Calculations on full-Heusler Co$_2$FeGe with r2SCAN, harmonic yield a lowest optical phonon at Γ (negative if imaginary) by r2SCAN of 214 cm⁻¹, a highest phonon at Γ without the LO shift by r2SCAN of 252 cm⁻¹, a lowest phonon among the waves that double the cell (negative if imaginary) by r2SCAN of 142 cm⁻¹, a most imaginary phonon (negative, or 0 if there is none) by r2SCAN of 0 cm⁻¹, a top of the phonon spectrum by r2SCAN of 291 cm⁻¹ and a mean phonon frequency by r2SCAN of 211 cm⁻¹.
Calculations on Cd$_2$Ge$_2$Sb$_3$N (C2) with r2SCAN, harmonic yield a lowest optical phonon at Γ (negative if imaginary) by r2SCAN of 34 cm⁻¹, a highest phonon at Γ without the LO shift by r2SCAN of 589 cm⁻¹, a lowest phonon among the waves that double the cell (negative if imaginary) by r2SCAN of 21 cm⁻¹, a most imaginary phonon (negative, or 0 if there is none) by r2SCAN of 0 cm⁻¹, a top of the phonon spectrum by r2SCAN of 609 cm⁻¹ and a mean phonon frequency by r2SCAN of 171 cm⁻¹.
Calculations on B2 ScAl with r2SCAN, harmonic yield a lowest optical phonon at Γ (negative if imaginary) by r2SCAN of 294 cm⁻¹, a highest phonon at Γ without the LO shift by r2SCAN of 294 cm⁻¹, a lowest phonon among the waves that double the cell (negative if imaginary) by r2SCAN of 58 cm⁻¹, a most imaginary phonon (negative, or 0 if there is none) by r2SCAN of 0 cm⁻¹, a top of the phonon spectrum by r2SCAN of 350 cm⁻¹ and a mean phonon frequency by r2SCAN of 221 cm⁻¹.
With r2SCAN, harmonic, we obtain for C49 TiSi$_2$ a lowest optical phonon at Γ (negative if imaginary) by r2SCAN of 200 cm⁻¹, a highest phonon at Γ without the LO shift by r2SCAN of 474 cm⁻¹, a lowest phonon among the waves that double the cell (negative if imaginary) by r2SCAN of 122 cm⁻¹, a most imaginary phonon (negative, or 0 if there is none) by r2SCAN of 0 cm⁻¹, a top of the phonon spectrum by r2SCAN of 474 cm⁻¹ and a mean phonon frequency by r2SCAN of 295 cm⁻¹.
Calculations on Rb$_3$(CO$_3$)F (R-3c) with r2SCAN+rVV10, harmonic yield a lowest optical phonon at Γ (negative if imaginary) by r2SCAN of 46 cm⁻¹, a highest phonon at Γ without the LO shift by r2SCAN of 1396 cm⁻¹, a lowest phonon among the waves that double the cell (negative if imaginary) by r2SCAN of 27 cm⁻¹, a most imaginary phonon (negative, or 0 if there is none) by r2SCAN of 0 cm⁻¹, a top of the phonon spectrum by r2SCAN of 1441 cm⁻¹ and a mean phonon frequency by r2SCAN of 347 cm⁻¹.
Calculations on Fe$_{13}$Ge$_3$ (Pm-3m) with r2SCAN, harmonic yield a lowest optical phonon at Γ (negative if imaginary) by r2SCAN of 93 cm⁻¹, a highest phonon at Γ without the LO shift by r2SCAN of 302 cm⁻¹, a lowest phonon among the waves that double the cell (negative if imaginary) by r2SCAN of 47 cm⁻¹, a most imaginary phonon (negative, or 0 if there is none) by r2SCAN of 0 cm⁻¹, a top of the phonon spectrum by r2SCAN of 302 cm⁻¹ and a mean phonon frequency by r2SCAN of 200 cm⁻¹.
Calculations on Sc$_4$SnS$_2$ (Cmcm) with r2SCAN, harmonic yield a lowest optical phonon at Γ (negative if imaginary) by r2SCAN of 64 cm⁻¹, a highest phonon at Γ without the LO shift by r2SCAN of 378 cm⁻¹, a lowest phonon among the waves that double the cell (negative if imaginary) by r2SCAN of 41 cm⁻¹, a most imaginary phonon (negative, or 0 if there is none) by r2SCAN of 0 cm⁻¹, a top of the phonon spectrum by r2SCAN of 378 cm⁻¹ and a mean phonon frequency by r2SCAN of 208 cm⁻¹.
Calculations on TaAu$_4$ (I4/mmm) with r2SCAN, harmonic yield a lowest optical phonon at Γ (negative if imaginary) by r2SCAN of 45 cm⁻¹, a highest phonon at Γ without the LO shift by r2SCAN of 168 cm⁻¹, a lowest phonon among the waves that double the cell (negative if imaginary) by r2SCAN of 22 cm⁻¹, a most imaginary phonon (negative, or 0 if there is none) by r2SCAN of 0 cm⁻¹, a top of the phonon spectrum by r2SCAN of 168 cm⁻¹ and a mean phonon frequency by r2SCAN of 97 cm⁻¹.
With r2SCAN, harmonic, we obtain for Ca$_2$Cu$_6$As$_5$ (I4/mmm) a lowest optical phonon at Γ (negative if imaginary) by r2SCAN of -49 cm⁻¹, a highest phonon at Γ without the LO shift by r2SCAN of 223 cm⁻¹, a lowest phonon among the waves that double the cell (negative if imaginary) by r2SCAN of -53 cm⁻¹, a most imaginary phonon (negative, or 0 if there is none) by r2SCAN of -53 cm⁻¹ and a top of the phonon spectrum by r2SCAN of 231 cm⁻¹.
Calculations on BaMg$_2$Sb$_2$ (P-3m1) with r2SCAN, harmonic yield a lowest optical phonon at Γ (negative if imaginary) by r2SCAN of 72 cm⁻¹, a highest phonon at Γ without the LO shift by r2SCAN of 244 cm⁻¹, a lowest phonon among the waves that double the cell (negative if imaginary) by r2SCAN of 43 cm⁻¹, a most imaginary phonon (negative, or 0 if there is none) by r2SCAN of 0 cm⁻¹, a top of the phonon spectrum by r2SCAN of 266 cm⁻¹ and a mean phonon frequency by r2SCAN of 139 cm⁻¹.
Experiment gives AgAlO2 (3-layer polytype, R-3m) a highest zone-centre phonon of 711 cm⁻¹ (powder, Raman). Calculations on AgAlO2 (P63/mmc) with r2SCAN, harmonic yield a lowest optical phonon at Γ (negative if imaginary) by r2SCAN of 48 cm⁻¹, a highest phonon at Γ without the LO shift by r2SCAN of 807 cm⁻¹, a lowest phonon among the waves that double the cell (negative if imaginary) by r2SCAN of 24 cm⁻¹, a most imaginary phonon (negative, or 0 if there is none) by r2SCAN of 0 cm⁻¹, a top of the phonon spectrum by r2SCAN of 820 cm⁻¹ and a mean phonon frequency by r2SCAN of 391 cm⁻¹.
Calculations on α-Ti$_2$Be$_{17}$ with r2SCAN, harmonic yield a lowest optical phonon at Γ (negative if imaginary) by r2SCAN of 224 cm⁻¹, a highest phonon at Γ without the LO shift by r2SCAN of 825 cm⁻¹, a lowest phonon among the waves that double the cell (negative if imaginary) by r2SCAN of 195 cm⁻¹, a most imaginary phonon (negative, or 0 if there is none) by r2SCAN of 0 cm⁻¹, a top of the phonon spectrum by r2SCAN of 839 cm⁻¹ and a mean phonon frequency by r2SCAN of 502 cm⁻¹.
With r2SCAN, harmonic, we obtain for Sc$_2$Ti$_2$O$_7$ (C2/m) a lowest optical phonon at Γ (negative if imaginary) by r2SCAN of 103 cm⁻¹, a highest phonon at Γ without the LO shift by r2SCAN of 886 cm⁻¹, a lowest phonon among the waves that double the cell (negative if imaginary) by r2SCAN of 75 cm⁻¹, a most imaginary phonon (negative, or 0 if there is none) by r2SCAN of 0 cm⁻¹, a top of the phonon spectrum by r2SCAN of 995 cm⁻¹ and a mean phonon frequency by r2SCAN of 387 cm⁻¹.
Calculations on YScSi$_2$O$_7$ (P2/c) with r2SCAN, harmonic yield a lowest optical phonon at Γ (negative if imaginary) by r2SCAN of 101 cm⁻¹, a highest phonon at Γ without the LO shift by r2SCAN of 1126 cm⁻¹, a lowest phonon among the waves that double the cell (negative if imaginary) by r2SCAN of 61 cm⁻¹, a most imaginary phonon (negative, or 0 if there is none) by r2SCAN of 0 cm⁻¹, a top of the phonon spectrum by r2SCAN of 1184 cm⁻¹ and a mean phonon frequency by r2SCAN of 463 cm⁻¹.
With r2SCAN, harmonic, we obtain for Sr$_3$Sc$_4$O$_9$ (R3) a lowest optical phonon at Γ (negative if imaginary) by r2SCAN of 39 cm⁻¹, a highest phonon at Γ without the LO shift by r2SCAN of 732 cm⁻¹, a lowest phonon among the waves that double the cell (negative if imaginary) by r2SCAN of -17 cm⁻¹, a most imaginary phonon (negative, or 0 if there is none) by r2SCAN of -17 cm⁻¹ and a top of the phonon spectrum by r2SCAN of 732 cm⁻¹.
Calculations on Ca$_2$ZnN (Cmcm) with r2SCAN, harmonic yield a lowest optical phonon at Γ (negative if imaginary) by r2SCAN of 71 cm⁻¹, a highest phonon at Γ without the LO shift by r2SCAN of 473 cm⁻¹, a lowest phonon among the waves that double the cell (negative if imaginary) by r2SCAN of -59 cm⁻¹, a most imaginary phonon (negative, or 0 if there is none) by r2SCAN of -59 cm⁻¹ and a top of the phonon spectrum by r2SCAN of 476 cm⁻¹.
Calculations on pyrite-type OsS2 (Pa-3) with r2SCAN, harmonic yield a lowest optical phonon at Γ (negative if imaginary) by r2SCAN of 140 cm⁻¹, a highest phonon at Γ without the LO shift by r2SCAN of 460 cm⁻¹, a lowest phonon among the waves that double the cell (negative if imaginary) by r2SCAN of 100 cm⁻¹, a most imaginary phonon (negative, or 0 if there is none) by r2SCAN of 0 cm⁻¹, a top of the phonon spectrum by r2SCAN of 471 cm⁻¹ and a mean phonon frequency by r2SCAN of 300 cm⁻¹.
Calculations on FeB-type TiSi with r2SCAN, harmonic yield a lowest optical phonon at Γ (negative if imaginary) by r2SCAN of 174 cm⁻¹, a highest phonon at Γ without the LO shift by r2SCAN of 464 cm⁻¹, a lowest phonon among the waves that double the cell (negative if imaginary) by r2SCAN of 115 cm⁻¹, a most imaginary phonon (negative, or 0 if there is none) by r2SCAN of 0 cm⁻¹, a top of the phonon spectrum by r2SCAN of 465 cm⁻¹ and a mean phonon frequency by r2SCAN of 297 cm⁻¹.
With r2SCAN, harmonic, we obtain for Au$_2$TiAl (Fm-3m) a lowest optical phonon at Γ (negative if imaginary) by r2SCAN of 80 cm⁻¹, a highest phonon at Γ without the LO shift by r2SCAN of 222 cm⁻¹, a lowest phonon among the waves that double the cell (negative if imaginary) by r2SCAN of -16 cm⁻¹, a most imaginary phonon (negative, or 0 if there is none) by r2SCAN of -16 cm⁻¹ and a top of the phonon spectrum by r2SCAN of 266 cm⁻¹.
With r2SCAN, harmonic, we obtain for KCu4Sb2 (R-3m) a lowest optical phonon at Γ (negative if imaginary) by r2SCAN of 9 cm⁻¹, a highest phonon at Γ without the LO shift by r2SCAN of 200 cm⁻¹, a lowest phonon among the waves that double the cell (negative if imaginary) by r2SCAN of -20 cm⁻¹, a most imaginary phonon (negative, or 0 if there is none) by r2SCAN of -20 cm⁻¹ and a top of the phonon spectrum by r2SCAN of 212 cm⁻¹.
Calculations on LaIn$_3$S$_6$ (P2$_1$/m) with r2SCAN+rVV10, harmonic yield a lowest optical phonon at Γ (negative if imaginary) by r2SCAN of 46 cm⁻¹, a highest phonon at Γ without the LO shift by r2SCAN of 339 cm⁻¹, a lowest phonon among the waves that double the cell (negative if imaginary) by r2SCAN of 28 cm⁻¹, a most imaginary phonon (negative, or 0 if there is none) by r2SCAN of 0 cm⁻¹, a top of the phonon spectrum by r2SCAN of 341 cm⁻¹ and a mean phonon frequency by r2SCAN of 184 cm⁻¹.
With r2SCAN, harmonic, we obtain for NaSrYH6 (P3) a lowest optical phonon at Γ (negative if imaginary) by r2SCAN of 42 cm⁻¹, a highest phonon at Γ without the LO shift by r2SCAN of 1171 cm⁻¹, a lowest phonon among the waves that double the cell (negative if imaginary) by r2SCAN of 41 cm⁻¹, a most imaginary phonon (negative, or 0 if there is none) by r2SCAN of 0 cm⁻¹, a top of the phonon spectrum by r2SCAN of 1190 cm⁻¹ and a mean phonon frequency by r2SCAN of 644 cm⁻¹.
With r2SCAN, harmonic, we obtain for ZnBeSi$_2$N$_4$ (Pc) a lowest optical phonon at Γ (negative if imaginary) by r2SCAN of 166 cm⁻¹, a highest phonon at Γ without the LO shift by r2SCAN of 953 cm⁻¹, a lowest phonon among the waves that double the cell (negative if imaginary) by r2SCAN of 137 cm⁻¹, a most imaginary phonon (negative, or 0 if there is none) by r2SCAN of 0 cm⁻¹, a top of the phonon spectrum by r2SCAN of 1057 cm⁻¹ and a mean phonon frequency by r2SCAN of 559 cm⁻¹.
Calculations on V$_7$Ge (Pm-3) with r2SCAN, harmonic yield a lowest optical phonon at Γ (negative if imaginary) by r2SCAN of 145 cm⁻¹, a highest phonon at Γ without the LO shift by r2SCAN of 323 cm⁻¹, a lowest phonon among the waves that double the cell (negative if imaginary) by r2SCAN of 88 cm⁻¹, a most imaginary phonon (negative, or 0 if there is none) by r2SCAN of 0 cm⁻¹, a top of the phonon spectrum by r2SCAN of 323 cm⁻¹ and a mean phonon frequency by r2SCAN of 221 cm⁻¹.
Calculations on wolframite-type ScNbO$_4$ with r2SCAN, harmonic yield a lowest optical phonon at Γ (negative if imaginary) by r2SCAN of 140 cm⁻¹, a highest phonon at Γ without the LO shift by r2SCAN of 821 cm⁻¹, a lowest phonon among the waves that double the cell (negative if imaginary) by r2SCAN of 60 cm⁻¹, a most imaginary phonon (negative, or 0 if there is none) by r2SCAN of 0 cm⁻¹, a top of the phonon spectrum by r2SCAN of 850 cm⁻¹ and a mean phonon frequency by r2SCAN of 380 cm⁻¹.
Calculations on Li$_2$SiS$_3$ (Cmc2$_1$) with r2SCAN, harmonic yield a lowest optical phonon at Γ (negative if imaginary) by r2SCAN of 94 cm⁻¹, a highest phonon at Γ without the LO shift by r2SCAN of 593 cm⁻¹, a lowest phonon among the waves that double the cell (negative if imaginary) by r2SCAN of 59 cm⁻¹, a most imaginary phonon (negative, or 0 if there is none) by r2SCAN of 0 cm⁻¹, a top of the phonon spectrum by r2SCAN of 637 cm⁻¹ and a mean phonon frequency by r2SCAN of 291 cm⁻¹.
With r2SCAN, harmonic, we obtain for tetragonal Ba$_2$YTaO$_6$ a lowest optical phonon at Γ (negative if imaginary) by r2SCAN of 22 cm⁻¹, a highest phonon at Γ without the LO shift by r2SCAN of 815 cm⁻¹, a lowest phonon among the waves that double the cell (negative if imaginary) by r2SCAN of 60 cm⁻¹, a most imaginary phonon (negative, or 0 if there is none) by r2SCAN of 0 cm⁻¹, a top of the phonon spectrum by r2SCAN of 815 cm⁻¹ and a mean phonon frequency by r2SCAN of 280 cm⁻¹.
With r2SCAN, harmonic, we obtain for Fe$_4$Pt (I4/m) a lowest optical phonon at Γ (negative if imaginary) by r2SCAN of 150 cm⁻¹, a highest phonon at Γ without the LO shift by r2SCAN of 287 cm⁻¹, a lowest phonon among the waves that double the cell (negative if imaginary) by r2SCAN of 74 cm⁻¹, a most imaginary phonon (negative, or 0 if there is none) by r2SCAN of 0 cm⁻¹, a top of the phonon spectrum by r2SCAN of 297 cm⁻¹ and a mean phonon frequency by r2SCAN of 201 cm⁻¹.
With r2SCAN, harmonic, we obtain for YAl$_2$Si$_2$ (P-3m1) a lowest optical phonon at Γ (negative if imaginary) by r2SCAN of 153 cm⁻¹, a highest phonon at Γ without the LO shift by r2SCAN of 385 cm⁻¹, a lowest phonon among the waves that double the cell (negative if imaginary) by r2SCAN of 80 cm⁻¹, a most imaginary phonon (negative, or 0 if there is none) by r2SCAN of 0 cm⁻¹, a top of the phonon spectrum by r2SCAN of 393 cm⁻¹ and a mean phonon frequency by r2SCAN of 244 cm⁻¹.
With r2SCAN, harmonic, we obtain for AlSiCN (P3m1) a lowest optical phonon at Γ (negative if imaginary) by r2SCAN of 258 cm⁻¹, a highest phonon at Γ without the LO shift by r2SCAN of 801 cm⁻¹, a lowest phonon among the waves that double the cell (negative if imaginary) by r2SCAN of 159 cm⁻¹, a most imaginary phonon (negative, or 0 if there is none) by r2SCAN of 0 cm⁻¹, a top of the phonon spectrum by r2SCAN of 981 cm⁻¹ and a mean phonon frequency by r2SCAN of 565 cm⁻¹.
With r2SCAN, harmonic, we obtain for BiSc(BO$_3$)$_2$ (R-3) a lowest optical phonon at Γ (negative if imaginary) by r2SCAN of 116 cm⁻¹, a highest phonon at Γ without the LO shift by r2SCAN of 1241 cm⁻¹, a lowest phonon among the waves that double the cell (negative if imaginary) by r2SCAN of 33 cm⁻¹, a most imaginary phonon (negative, or 0 if there is none) by r2SCAN of 0 cm⁻¹, a top of the phonon spectrum by r2SCAN of 1354 cm⁻¹ and a mean phonon frequency by r2SCAN of 497 cm⁻¹.
With r2SCAN, harmonic, we obtain for BaHg (Pm-3m) a lowest optical phonon at Γ (negative if imaginary) by r2SCAN of 70 cm⁻¹, a highest phonon at Γ without the LO shift by r2SCAN of 70 cm⁻¹, a lowest phonon among the waves that double the cell (negative if imaginary) by r2SCAN of 28 cm⁻¹, a most imaginary phonon (negative, or 0 if there is none) by r2SCAN of 0 cm⁻¹, a top of the phonon spectrum by r2SCAN of 84 cm⁻¹ and a mean phonon frequency by r2SCAN of 54 cm⁻¹.